Computed values

Calculations on La2Ni12As7 (P-6) with DFT-PBE yield a V/N of 14 Å3/atom.

Calculations on MgZn3O4 (P3m1) (-3.6% biaxial strain in the (0001) plane) with DFT-PBEsol yield a V/N of 11 Å3/atom.

Calculations on Pb2Si6C7Ge (P3m1) (-2.4% (0001) biaxial strain) with rev-vdW-DF2 yield a V/N of 13 Å3/atom.

Calculations on magnesium titanate (I4/mcm) (at 6 gigapascals) with MACE-MPA-0 (machine-learned potential) yield a V/N of 10 Å3/atom. In the lab, MgTiO3 (R-3) at ambient pressure shows a volume of 10.25 Å³/atom (diffraction).

With DFT-PBEsol, we obtain for HfSi2CGe2 (P3m1) a V/N of 19 Å3/atom.

Calculations on cubic pyrochlore yttrium pyrogermanate with DFT-PBE yield a V/N of 11 Å3/atom. Experiment gives Y2Ge2O7 (P41212) a volume of 13.02 Å³/atom (diffraction).

Calculations on W2Si3Ge (Amm2) with DFT (r2SCAN) yield a V/N of 14 Å3/atom.

Calculations on CdHg2Zn2Te5 (Imm2) with Stillinger-Weber (force field) yield a V/N of 32 Å3/atom.

Calculations on Pb2ZrTiO6 (P4/mmm) (at 3 GPa) with SevenNet-l3i5 (machine-learned potential) yield a V/N of 14 Å3/atom.

Calculations on BaMgBiCl (P4/nmm) (at 1 gigapascals) with DFT-PBEsol yield a V/N of 34 Å3/atom.

With PBE+D3(BJ), we obtain for WReSe4 (P-6m2) a V/N of 19 Å3/atom.

Calculations on ZrTi3O8 (Pm) with rigid-ion Morse (force field) yield a V/N of 18 Å3/atom.